First-principles data

r2SCAN+U run on titania in Im-3m, #229 finished: cell volume per atom = 28.7 Å^3/atom [experimental value: TiO2 (P42/mnm): volume = 10.39 Å³/atom (diffraction)]
r²SCAN run on Cd2Y in I4/mmm, #139 finished: ρ_calc = 7.22 g/cc, signed distance to the hull of all other phases (positive above) = 108 meV/atom, crystal binding energy relative to isolated atoms = 2.36 eV/atom, total density of states (TDOS) at E_F = 0.60 per eV per atom
r²SCAN run on LuNi4GeB in F-43m finished: ρ_calc = 8.33 g/cc, crystal binding energy relative to isolated atoms = 4.68 eV/atom, total density of states (TDOS) at E_F = 0.701 per eV per atom
r²SCAN run on Be6C2N in P-3m1, #164 finished: E_f = -0.18 eV/atom
r2SCAN+rVV10 run on GaBa3S4Cl in Pnma, #62 finished: cell volume per atom = 27.4 Å^3/atom [experimental value: volume = 27.44 Å³/atom (153 K, diffraction)]
GGA-PBE run on BeC4O in P3m1, #156 finished: ρ_calc = 3.26 g/cc, crystal binding energy relative to isolated atoms = 6.76 eV/atom
r²SCAN run on BiRhGd in F-43m, #216 finished: rigidity modulus = 37 GPa, E-modulus = 97 GPa
r2SCAN+rVV10 run on thorium diphosphate in R-3, #148 finished: cell volume per atom = 18.8 Å^3/atom
r²SCAN run on NiMn2O4 in Fd-3m finished: cell volume per atom = 10.4 Å^3/atom [experimental value: volume = 10.77 Å³/atom (diffraction)]
GGA-PBE run on Cd3Cs2Se4 in Ibam, #72 finished: net magnetization = 0.00 μB per atom
r²SCAN run on CrO(AsO4) in Cc, element: Li finished: average Li intercalation voltage = 3.24 V, Li intercalation capacity = 125 mAh/g
GGA-PBE run on MnCa2SbO6 in P21/c, #14 finished: E_f = -2.17 eV/atom